crystal	space group	system	method	result	expt.
KAgSe	Cmcm	element: Ag	r2SCAN+rVV10, harmonic	lowest Γ-point optical phonon frequency (r2SCAN, negative if imaginary) 45 cm-1; highest optical phonon frequency at the Gamma point calculated with r2SCAN without LO/TO splitting 247 cm-1; minimum r2SCAN phonon frequency at cell-doubling zone-boundary points (negative if imaginary) 17 cm-1; frequency of the leading phonon instability in r²SCAN (negative, 0 if no mode is unstable) 0 cm-1; maximum phonon frequency (r2SCAN) 258 cm-1; r²SCAN mean phonon frequency 109 cm-1	-
CsInSb3As	P1	-	r2SCAN+rVV10	shear modulus G 11 GPa; Young's modulus E 27 GPa	-
NaAg2	Fd-3m	-	r2SCAN	average volume per atom 21 A^3/atom	volume 20.72 Å³/atom (diffraction)
TlSbO2	Pbcm	-	PBEsol	heat of formation -1.1 eV/atom	-
AuAlGeSe4	I-4	temperature: 600, bands: hse06, carriers: holes, doping: 19	perturbation theory (r2SCAN)	ε_∞ (AMSET input) 8.6	-
InGaSe3	Cm	-	r2SCAN+rVV10	bulk elastic modulus 33 GPa	-
Na2InAlGe4	Cc	temperature: 300	derived from AMSET without the carriers' screening of phonons (r2SCAN's bands fitted to HSE06's, with spin-orbit coupling), and from the phonons' Boltzmann equation (r2SCAN+rVV10)	peak n-type ZT at 900 K with the lattice thermal conductivity scaled from 300 K 3.37	-
CsIr3Te8	C2/m	-	r2SCAN	net spin moment 0.0 μB per atom	-
CaHf6TiCo6PtSb7As	R3m	-	r2SCAN	mass per unit volume 9.90 g cm⁻³; energy relative to the most stable decomposition products 2 meV per atom; cohesive energy per atom 5.12 eV/atom	-
ordered PbAs0.25P0.75	P-1	-	r2SCAN+rVV10	lattice contribution to the thermal conductivity along a at 300 K (Boltzmann transport, r2SCAN functional) 1.49 W m⁻¹ K⁻¹; component of the lattice thermal conductivity tensor along b at 300 K (DFT-r2SCAN, BTE) 1.58 W m⁻¹ K⁻¹; lattice contribution to the c-axis thermal conductivity at 300 K from Boltzmann transport theory at the r2SCAN level 0.79 W m⁻¹ K⁻¹; phonon mean-free-path at a normalised accumulated thermal conductivity of 0.5 at 300 K (Peierls–Boltzmann equation, r²SCAN) 74.4 nm; isotopically pure average lattice thermal conductivity at 300 K (r2SCAN, BTE) 1.30 W m⁻¹ K⁻¹; τ_4ph⁻¹/τ_tot⁻¹ for heat-carrying modes (r2SCAN-BTE, T = 300 K) 11.1 %	-
Sc3TcC4	Immm	(0 0 1) facet	r2SCAN	work function 2.5 eV	-
Ti3O3N2	Cmcm	gap: HSE06, wavelength: 365, period: 100, width: 30, height: 150	Meep, on r2SCAN with the gap of HSE06	extinction ratio of the wire grid at 365 nm 6.0 dB; wire-grid transmission for the passed polarisation at 365 nm 87 %	-
CaY2Ni2	R-3m	-	r2SCAN	calculated band gap 0.0 eV	-
SrLa2Nb2WO12	C2/c	-	r2SCAN	mass per unit volume 5.98 g cm⁻³; energy relative to the most stable decomposition products 22 meV per atom; cohesive energy per atom 6.81 eV/atom	-
Mg4Ag3AuSb4	I-4c2	-	HSE06	calculated band gap 0.1 eV	-
ScIr2In	Fm-3m	-	r2SCAN	average volume per atom 17 A^3/atom	-
Sc3AlO	Pm-3m	-	r2SCAN	mass per unit volume 3.52 g cm⁻³; energy relative to the most stable decomposition products -39 meV per atom; N(E_F) 0.64 per eV per atom	-
brannerite-type cadmium metavanadate	-	-	DD-RSH-CAM with spin-orbit coupling	calculated minimum direct energy gap less the fundamental gap with the dielectric-dependent range-separated hybrid DD-RSH-CAM 0.06 eV	-
LiCu2VO4	I-42m	-	r2SCAN+U	net spin moment 0.0 μB per atom	-
ZrHI3	Ima2	-	HSE06	calculated min. direct gap 2.77 eV	-
BaSn	Cmcm	-	r2SCAN	logarithmic moment ω_log of the Eliashberg spectral function at the r2SCAN level 8.2 meV; λ⟨ω²⟩ 15 meV²	-
DyAuAl	Pnma	-	r2SCAN	average volume per atom 21 A^3/atom	-
rutile TiO2	P42/mnm	(100) surface	r2SCAN	γ_surf 0.9 J/m²	TiO2 (rutile, P42/mnm): mean surface energy 2.2 J/m² (surface enthalpy)
(As2)(S6)2(As4O6)2	R-3m	(10-14) surface	r2SCAN+rVV10	γ_surf 0.1 J/m²	-
BaCd4S5	P-4m2	wavelength: 355, thickness: 2000, diameter: 80, bias: 5, gap: HSE06, bands: semilocal	AMSET (on r2SCAN's bands)	μ_e in the photodiode 102.1 cm2/V·s; hole mobility in the photodiode 3.6 cm2/V·s	-
Be4TeO7	F-43m	-	HSE06	calculated min. direct gap 3.53 eV; calculated energy gap including spin-orbit interaction 3.53 eV	-
K8Ba7Cu8O15	Pm	-	r2SCAN+U	heat of formation -1.8 eV/atom	-
KCl	P63/mmc	-	HSE06	calculated min. direct gap 6.10 eV	KCl (Fm-3m): band gap 8.7 eV (single crystal, direct)
Li4C3	C2/m	-	r2SCAN+rVV10	net spin moment 0.0 μB per atom	-
CuReO4 (copper(I) perrhenate)	P3121	-	r2SCAN+U	heat of formation -1.5 eV/atom	-
ordered Cd0.5Zn0.5Se	I-42d	temperature: 300	Boltzmann equation in the hybrid HSE06	κ_l,avg (HSE06, T = 300 K) 6.6 W m⁻¹ K⁻¹; min. principal κ_L (300 K, BTE, HSE06) 6.39 W m⁻¹ K⁻¹; κ_L anisotropy (max/min) at 300 K from the HSE06 phonon BTE 1.06; mean relative phonon linewidth at 300 K (BTE, HSE06) 1.61 %; ratio of coherences' conductivity κ_C to total lattice thermal conductivity at 300 K (Boltzmann equation, HSE06) 2.02 %	-
FeSb2 (iron diantimonide)	Pnnm	-	HSE06	calculated band gap 0.0 eV	band gap 0.03 eV (single crystal, thermally activated resistivity)